Compound & Space group & Case & measured & Method & Atomic volume [Å³ per atom] \\
\hline
CrF$_6$Nb & I4/mmm & - & volume = 16.22 Å³/atom (293 K, diffraction) & r2SCAN+U & 17.2 \\
Ca4Ni3C18 & P-3m1 & - & - & r2SCAN+rVV10 & 11.5 \\
In$_4$Pt$_5$Zr$_2$ & P3m1 & treated as non-magnetic & - & r²SCAN & 19.2 \\
Fe$_2$O$_5$P & I4$_1$md & - & Fe2O5P (I41/amd): volume = 11.13 Å³/atom (17 K, diffraction) & r2SCAN+U & 11.3 \\
Cd$_5$F$_5$K$_2$Na$_3$O$_5$ & P4mm & - & - & r²SCAN & 13.8 \\
YOBr & Pmmn & - & - & rev-vdW-DF2 & 23.8 \\
NaGaBr2F2 & Cmcm & - & - & r²SCAN & 22.1 \\
MgMnO2 & C2/c & - & - & PBE+U & 10.6 \\
BRe$_3$Si$_2$Ti$_3$ & Pm & - & - & r²SCAN & 13.5 \\
FeO$_4$V & Cc & - & FeO4V (Cmcm): volume = 11.86 Å³/atom (diffraction) & HSE06 & 10.6 \\
MnO$_6$V$_2$ & I4/mmm & - & MnO6V2 (C2/m): volume = 11.39 Å³/atom (diffraction) & r²SCAN & 28.0 \\
Na2Y2PoSe3 & R3m & - & - & r2SCAN+rVV10 & 27.2 \\
BeCMg & P4/nmm & - & - & r2SCAN+rVV10 & 9.0 \\
Sr2SbI & P63/mmc & - & - & r2SCAN+rVV10 & 39.6 \\
Cs$_2$CuF$_6$ & I4/mmm & - & Cs2CuF6 (Fm-3m): volume = 19.41 Å³/atom (diffraction) & r²SCAN & 19.8 \\
HfOsBe & P-62m & - & - & r²SCAN & 14.1 \\